Calculated properties

Calculations on Au₃Cd in #221 with vdW-DF-C09 (remark: doubtful) yield an average band velocity magnitude at E_F of 11.61 10⁵ m/s.
With PBE, we obtain for L12 Ni3Fe in Pm-3m (remark: doubtful) an average band velocity magnitude at E_F of 3.317 10⁵ m/s.
With LDA, we obtain for In₂SbBi in #99 (at 6 GPa) (remark: doubtful) an average band velocity magnitude at E_F of 7.502 10⁵ m/s.
Calculations on PdAgCuBi in #156 with LDA (remark: doubtful) yield an average band velocity magnitude at E_F of 7.357 10⁵ m/s.
With AM05, we obtain for CoPtSi₂ in #25 an average band velocity magnitude at E_F of 3.520 10⁵ m/s.
Experimentally, Ag (Fm-3m) has a shear modulus of 28 GPa (single crystal), a Young's modulus of 83 GPa (fcc), a C11 of 119 GPa (single crystal), a C12 of 92 GPa (cubic, 298 K) and a C44 of 46.1 GPa. Calculations on Ag in Fm-3m with PBE yield an average band velocity magnitude at E_F of 13.91 10⁵ m/s, a Voigt–Reuss–Hill shear modulus of 27.67 GPa, a Hill-averaged Young's modulus of 75.49 GPa, a stiffness matrix element C11 of 112.5 GPa, a stiffness matrix element C12 of 82.71 GPa and a stiffness matrix element C44 of 41.84 GPa.
Calculations on MnCoAlSi in F-43m (-0.75% uniaxial strain along [111]) with optB88-vdW yield an average band velocity magnitude at E_F of 3.292 10⁵ m/s, an energy relative to the unstrained structure of 0.577 meV/atom and a σ_uniaxial (tensile > 0) of -2.267 GPa.
With r2SCAN, we obtain for In2NAs in R3m (remark: doubtful) an average band velocity magnitude at E_F of 3.629 10⁵ m/s.
Calculations on L10 NiFe in #123 with LDA (remark: doubtful) yield an average band velocity magnitude at E_F of 4.072 10⁵ m/s.
Calculations on LuIn₃ in #221 with rSCAN (remark: doubtful) yield an average band velocity magnitude at E_F of 7.582 10⁵ m/s.
With LDA, we obtain for ZrN in #194 (+0.5% uniaxial strain along [0001]) (remark: doubtful) an average band velocity magnitude at E_F of 4.740 10⁵ m/s.
With PBE, we obtain for PtSiCSn in #160 (on the lattice of PbSiCSn) an average band velocity magnitude at E_F of 6.073 10⁵ m/s.
Calculations on L12 ScGa3 in Pm-3m with LAK (remark: doubtful) yield an average band velocity magnitude at E_F of 6.416 10⁵ m/s.
With LDA (VWN), we obtain for ω-Ta an average band velocity magnitude at E_F of 4.594 10⁵ m/s.
Calculations on L12 AuCu3 in Pm-3m (+1.6% biaxial strain in the (001) plane, other dimensions held) with r2SCAN (remark: doubtful) yield an average band velocity magnitude at E_F of 8.785 10⁵ m/s.
Experiment gives Fe3Ge (Pm-3m) an ordered moment of 2.2 μB (for Fe, magnetization and Mossbauer spectroscopy). Calculations on Fe₃Ge in #225 with PBEsol yield an average band velocity magnitude at E_F of 2.771 10⁵ m/s, an electron spin polarization in an energy window around E_F of -17.54 % and a highest spin magnetic moment among all atomic sites of 2.526 Bohr magnetons.
Calculations on ZnPbS₂ in #99 (at 4 GPa) with LDA yield an average band velocity magnitude at E_F of 5.023 10⁵ m/s.
With WC, we obtain for Mg in #229 (remark: doubtful) an average band velocity magnitude at E_F of 11.03 10⁵ m/s.
Calculations on TiAl₂ in #225 with PBE yield an average band velocity magnitude at E_F of 4.071 10⁵ m/s.
Calculations on L12 Fe3Pt in Pm-3m with LDA (VWN) (remark: doubtful) yield an average band velocity magnitude at E_F of 2.791 10⁵ m/s.
With PBE, we obtain for TlGaBi₂ in #123 (-0.8% uniaxial strain along [100]) (remark: doubtful) an average band velocity magnitude at E_F of 6.073 10⁵ m/s.
Calculations on CsCl-type ZrRu with LDA (remark: doubtful) yield an average band velocity magnitude at E_F of 6.237 10⁵ m/s.
Calculations on In₃La in #221 with PBE (remark: doubtful) yield an average band velocity magnitude at E_F of 5.592 10⁵ m/s.
Calculations on CsGe in Cmcm with PBEsol (remark: doubtful) yield an average band velocity magnitude at E_F of 2.617 10⁵ m/s.